Simulation summary

formula, symmetry, measured, theory, result
LiSi, I41/a, -, r2SCAN, "ε″ (interband, 0.5 eV) 0.01; ε″ (interband, 0.75 eV) 3.8; ε″ (interband, 1 eV) 6.0; ε″ (interband, 1.25 eV) 11; ε″ (interband, 1.5 eV) 14; ε″ (interband, 2 eV) 23"
MgAl2O4, R3m, "MgAl2O4 (Fd-3m): shear modulus 106 GPa (294 K, impulse excitation of vibration); MgAl2O4 (cubic, Fd-3m): density 3.59 g/cm³ (theoretical density); MgAl2O4 (spinel, Fd-3m): Young's modulus 280 GPa (approximate, transparent ceramic), Poisson's ratio 0.266, bulk modulus 194 GPa (high-pressure structure study)", r2SCAN, shear modulus μ 109 GPa; modulus of elasticity 276 GPa; Poisson's ratio 0.27; density ρ 3.58 g/cm3; hydrostatic bulk modulus 200 GPa; A_U 0.98